First-principles data

Calculations on Al2B2N3P (P3m1) with PET-OMAD-S (machine-learned potential) (remark: doubtful: it includes the strain energy of another functional's geometry) yield an E_f of -0.69 eV/atom.
Calculations on Cu3BiS3 (P212121) (-3.6% biaxial strain in the (100) plane) with PET-OMAD-S+D3(BJ) (machine-learned potential) yield a volume of 16.4 Å^3/atom. As measured, unstrained Cu3BiS3 (P212121) has a volume of 19.26 Å³/atom (diffraction).
Calculations on Cd5BeSe6 (P-3m1) with PBEsol yield a ρ of 6.916 g cm⁻³, a mean distance to the closest neighbouring atom of 2.732 Å, a length of lattice vector a of 3.872 Å, a lattice parameter c of 19.32 Å and an average Be-site bond length (6 nearest neighbors) of 2.572 Å.
With SevenNet-l3i5 (machine-learned potential), we obtain for SnSiO4 (Pmma) an E_f of -1.95 eV/atom.
With PBE, we obtain for SnPbGeSi3N8 (Pm) a computed VBM–CBM gap of 1.08 eV.
Calculations on InLiO (P4/mmm) (+1.5% biaxial strain in the (110) plane) with PBEsol yield a N(E) within ~0.2 eV of EF of 0.157 states/eV per atom, an energy relative to the unstrained structure of 2.309 meV atom⁻¹ and a mean biaxial stress (tension positive) of 2.092 GPa.
With HSE06@PBE, we obtain for SiTeO4 (Cmmm) a computed VBM–CBM gap of 1.02 eV.
Calculations on AgCrSe2 (R3m) (spins alternating (0001) planes) with PBEsol yield a total magnetic moment per atom of 0.00 μ_B/atom. Measurements on AgCrSe2 (hexagonal delafossite-type, polar R3m) find a saturation moment per atom of 0.7 μB (single crystal, in a saturating field, pulsed-field magnetization).
Calculations on Sn3S4Se2 (C2/m) (C2/m order with 44% unlike pairs) with mBJ yield a computed VBM–CBM gap of 1.55 eV.
With AM05, we obtain for Ni4GeSi3 (Cmc21) a N(E) within ~0.4 eV of EF of 0.271 states/eV per atom.
With PBE, we obtain for ordered Sn0.25Ge0.5Si0.25O2 (Pmmm) (+0.75% biaxial strain in the (001) plane) an energy relative to the unstrained structure of 2.040 meV atom⁻¹ and a mean biaxial stress (tension positive) of 4.600 GPa.
Calculations on BaPbZr2O6 (P4/mmm) with HSE06@PBE yield a computed lowest direct bandgap of 4.904 eV.
With PBE, we obtain for 4H-ZnS (+0.5% biaxial strain in the (0001) plane) a CBM effective mass of 0.17 m₀. When unstrained ZnS (phase not stated) is measured, the electron mass is 0.28 m_e (300 K).
Calculations on HfVN2 (P-6m2) (-1.2% biaxial strain in the (0001) plane) with r2SCAN yield a N(E) within ~0.2 eV of EF of 0.388 states/eV per atom, a mean Fermi velocity ⟨vF⟩ of 3.388 10⁵ m/s, an energy relative to the unstrained structure of 5.948 meV atom⁻¹ and a mean biaxial stress (tension positive) of -7.845 GPa.
With r2SCAN0, we obtain for ordered Cd0.4Hg0.4Zn0.2Se (Imm2) (on the lattice of Cd2Hg2ZnS5) a computed lowest direct bandgap of 2.059 eV.
With GFN1-xTB (tight binding), we obtain for MoSi3C4 (P3m1) an elastic tensor component C33 of 317.9 GPa, an elastic tensor component C44 of 47.09 GPa, a Poisson's ratio (Voigt–Reuss–Hill average) of 0.323, a speed of sound (longitudinal, polycrystalline) of 7.988 km s⁻¹, a polycrystalline shear wave velocity of 4.086 km s⁻¹ and a Debye temperature (elastic) of 595.2 K.